{"compound": "yttrium indium nitride Y₄InN₅", "space_group": "R3̄m", "method": "r²SCAN+rVV10", "volume [Å³ per atom]": 14.1}
{"compound": "CaCu3Re4O12", "space_group": "Im-3", "method": "r²SCAN+U", "net moment per magnetic atom with spins free to turn [μB]": 0.00}
{"compound": "SbAsTe₂Se", "space_group": "C2/m", "method": "r²SCAN+rVV10", "shear modulus [GPa]": 18, "Young's modulus [GPa]": 43}
{"compound": "FeV₃S₄Cl₄", "space_group": "Cc", "method": "DFT-HSE06", "calculated band gap [eV]": 1.68}
{"compound": "Ba3Sn3Bi4", "space_group": "R-3m", "method": "DFT-r2SCAN", "calculated band gap [eV]": 0.00}
{"compound": "barium lutetium bismuth oxide Ba₁₂Lu₅Bi₉O₄₂", "space_group": "I4/m", "method": "r²SCANh", "formation energy [eV per atom]": -2.31}
{"compound": "RuO(NO₃)₂", "space_group": "C2/m", "method": "r²SCAN+rVV10", "density [g/cm³]": 3.12, "energy above competing phases [meV/atom]": 11, "cohesive energy [eV/atom]": 4.13}
{"compound": "Ca4Ga5As", "space_group": "R-3m", "method": "DFT-r2SCAN", "density [g/cm³]": 3.66, "energy above competing phases [meV/atom]": 225, "cohesive energy [eV/atom]": 3.11, "states at Fermi level [per eV per atom]": 0.32}
{"compound": "CoTi2WN5", "space_group": "Cm", "method": "DFT-r2SCAN", "formation energy [eV per atom]": -0.96}
{"compound": "bismuth iridium oxide BiIr₂O₇", "space_group": "Imm2", "method": "r²SCAN+rVV10", "remark": "the magnetic order is undecided", "magnetic moment [μB per atom]": 0.05}
{"compound": "calcium manganese beryllium phosphide CaMnBeP₂", "space_group": "P3̄m1", "method": "DFT-r2SCAN", "formation energy [eV per atom]": -0.90}
{"compound": "intermetallic FeGa", "space_group": "P4/mmm", "method": "DFT-r2SCAN", "volume [Å³ per atom]": 13.0, "lab value": "FeGa (R-3m): volume 13.33 Å³/atom (diffraction)"}
{"compound": "lithium aluminum tantalum fluoride Li₆Al₃TaF₂₀", "space_group": "Cmm2", "method": "DFT-r2SCAN", "formation energy [eV per atom]": -3.49}
{"compound": "intermetallic HfPt₆In", "space_group": "Fm3̄m", "method": "DFT-r2SCAN", "formation energy [eV per atom]": -0.80}
{"compound": "rubidium tin oxide Rb₂SnO₃", "space_group": "Cmcm", "method": "DFT-HSE06", "calculated least direct gap [eV]": 3.94, "density [g/cm³]": 4.84, "energy above competing phases [meV/atom]": -39}
{"compound": "silver gallium tin antimonide AgGa₄SnSb₃", "space_group": "P4̄3m", "method": "r²SCAN+rVV10", "formation energy [eV per atom]": -0.03}